Computed values

α-AlHO2 by PBE+D3(BJ) => lattice constant a 9.439 Å, lattice constant b 2.853 Å, lattice constant c 4.383 Å, density 3.376 g/cm³, mean distance to the nearest neighbour 1.373 Å, shortest distance from Al to another atom 1.867 Å [measured: a = 9.425 Å (Pbnm b is Pnma a, on the paper's own axes), density 3.35 g/cm³ (α)]
CoNiPt2Si4 (Pm), +4.5% (001) biaxial strain, out-of-plane dimension fixed by PBE => mean distance to the nearest neighbour 2.383 Å, shortest distance from Pt to its first shell of neighbours 2.471 Å, longest distance from Pt to its first shell of neighbours 2.995 Å
Ge4O12TiZr (C2), shear strain of +3.6% between the [001] and [010] directions by WC => calculated band gap 3.11 eV
Pt3Cu (Pmmm), at 7.5 GPa by LAK => density of states within about 0.2 eV of the Fermi level 1.235 states/eV per atom
MoSi8W3 (C2/m), (010) in-plane biaxial strain of -3% by PBE => density of states within about 0.4 eV of the Fermi level 0.100 states/eV per atom
GaP (R-3m) by LDA => hole mass (harmonic mean over directions) 0.220 m_e [measured: GaP (sphalerite, F-43m): hole mass 0.67 m_e]
Al2As5Ga5P2 (R3m), [1-100] axis strained by +3%, remaining dimensions unchanged by GFN1-xTB (tight binding) => energy relative to the unstrained cell 6.694 meV/atom, uniaxial stress, positive in tension 3.040 GPa
SSe7W4 (Pm), (001) in-plane biaxial strain of +1% by PBE+D3(BJ) => longest distance from W to its first shell of neighbours 2.551 Å, strain normal to the (001) plane -0.378 %